At the Boltzmann equation in r2SCAN+rVV10 level, gamma-FeHO2 in No. 36 (temperature: 300) (remark: without scattering by spins) shows a r2SCAN BTE lattice thermal conductivity at 300 K, averaged over x, y and z of 12.68 W m-1 K-1, a vdW-corrected r2SCAN phonon thermal conductivity κ_ph in the direction of poorest heat conduction at 300 K of 5.49 W m-1 K-1 and a lattice thermal conductivity anisotropy ratio κ_max/κ_min at 300 K (BTE, r2SCAN) of 3.21. When FeHO2 (goethite, Pnma) is measured, the thermal conductivity is 2.91 W/(m K) (polycrystal, 298 K).
According to r2SCAN+U, CdNiO6Pd2 in No. 65 has a calculated minimum direct energy gap of 0.79 eV.
At the HSE06+D3 level, K2HgTiO4 in Pnma shows a volume of 16 Å³ per atom.
At the hybrid DFT (HSE06) level, Bi2Nb3S12Ta3 in No. 189 shows a volume of 21 Å³ per atom.
At the r2SCAN+rVV10 level, MgS in No. 194 shows a bulk elastic modulus of 66 GPa. In experiments on MgS (Fm-3m), the bulk modulus is 78.9 GPa (powder, high-pressure equation of state).
According to hybrid DFT (HSE06), La2O7Sn2 in No. 227 has a volume of 14 Å³ per atom.
According to r2SCAN+rVV10, Al2Br6F4H14O14Zn7 in No. 2 has a volume of 13 Å³ per atom.
At the DFT (r2SCAN) level, Sc2WB6 in P6/mmm shows a ΔE_f of -0.8 eV atom⁻¹.
At the DFT (r2SCAN) level, the (111) surface of Cu2BeGeS4 in I-42m (remark: may be polar) shows an E_surf of 0.6 J/m².
At the r2SCANh level, wolframite-type MgWO4 in P2/c (remark: without LO-TO splitting) shows a highest phonon wavenumber at q = 0 (without LO–TO splitting) of 939 1/cm. Experiment gives it a highest zone-centre phonon of 916.8 cm⁻¹ (wolframite, 298 K, highest Raman-active mode, Ag; infrared modes not listed, Raman spectroscopy).
At the DFT (r2SCAN) level, AlFe2Ge2 in No. 116 shows a magnetization M of 0.1 μ_B/atom.
At the derived from HSE06, and from the Bethe-Salpeter equation (on r2SCAN's bands, from G0W0's gap), with any spin-orbit correction level, F24IIn4KP4 in No. 79 (gap: G0W0) shows a lowest bright exciton energy (incl. any SOC shift) of 5.03 eV.
According to hybrid DFT (HSE06), HgS4Tl2 in No. 82 has a calculated minimum direct energy gap of 1.12 eV.
According to r2SCAN+rVV10, BF7S(1 1 2) in No. 81 has an E_surf of 0.1 J/m².
According to DFT (r2SCAN), tetragonal O3PbTi in No. 99 (remark: without LO-TO splitting) has a highest phonon wavenumber at q = 0 (without LO–TO splitting) of 741 1/cm. Experimentally, O3PbTi (P4mm) has a highest zone-centre phonon of 626.8 cm⁻¹ (tetragonal perovskite, ceramic, 300 K, unpolarised Raman).
At the Boltzmann equation in r2SCAN level, Ba2Te7O16 in C2 (temperature: 300) shows a r2SCAN BTE mode-averaged phonon linewidth normalized by frequency at 300 K of 18.75 %.